Simulation summary

Calculations on the (110) surface plane of RuIr3 (P4/mmm, #123) (3.8 Å thin film) with hybrid DFT (HSE06) yield a work function φ of 5.60 eV.
With DFT (r2SCAN), we obtain for the (110) surface plane of Ti2MoAu (Fm-3m, #225) (6.7 Å thin film) a surface energy of 2.14 J/m2.
With r2SCAN+D3(BJ), we obtain for Ti3Ru8Al5 (I4mm, #107) an average DOS within approximately ±0.4 eV of the Fermi level of 0.633 states/eV per atom.
With MACE-MPA-0 (machine-learned potential), we obtain for the Sb_W defect (site 2 of 3) in TaW3N4 (Pmm2, #25) (1/12 substitution) a substitutional energy of 4.78 eV.
Calculations on ordered ZnTe0.25Se0.75 (R-3m, #166) with rVV10 yield a formation energy of -0.49 eV/atom.
Calculations on SnClI (Pnma, #62) with r2SCAN+rVV10 yield a unit-cell edge length a of 8.525 Å, a cell parameter along the b axis of 4.387 Å and a lattice parameter c of 10.15 Å. In experiments on it, a = 8.42, b = 4.43, c = 10.04 Å (X-ray diffraction, on the paper's own axes).
With DFT (r2SCAN), we obtain for the Ag_Cu defect in Na3Cu2SbO6 (C2/m, #12) (1/6 substitution) (remark: not the ground state) a net spin magnetic moment per cell of 4 μ_B and a largest local magnetic moment (spin contribution) of 0.664 μ_B.
With DFT (r2SCAN), we obtain for HgZn2CdS4 (Pm) a Hill shear modulus of 23.05 GPa, a modulus of elasticity (Hill average) of 61.98 GPa, a highest zone-center phonon frequency of the computed cell of 329.0 cm^-1, an E_mix (ref. HgZn3S4 and HgCd3S4, both Amm2) of 18.57 meV per atom, a Voigt-Reuss-Hill Poisson ratio ν_VRH of 0.345 and a polycrystalline longitudinal sound velocity of 4.288 km/s.